Computed values

Li2SiO3 in Cmc21; BLYP; unit-cell parameter a: 9.476 angstrom; unit-cell parameter b: 5.460 angstrom; cell parameter along the c axis: 4.778 angstrom [experiment: a = 9.394, b = 5.404, c = 4.649 Å (298 K, diffraction, on the paper's own axes)]
AlZrNi2 in Fm-3m; PBE0; unit-cell parameter a: 6.082 angstrom [experiment: a = 6.12 Å]
Zn3As2 in P42/nmc; r2SCANh; unit-cell parameter a: 8.325 angstrom; cell parameter along the c axis: 11.709 angstrom [experiment: a = 8.32, c = 11.76 Å (Zn3P2 type)]
orthorhombic PdSe2 in Pbca; PBE0; unit-cell parameter a: 5.700 angstrom; unit-cell parameter b: 5.853 angstrom; cell parameter along the c axis: 8.923 angstrom [experiment: a = 5.741, b = 5.866, c = 7.691 Å (powder, on the paper's own axes)]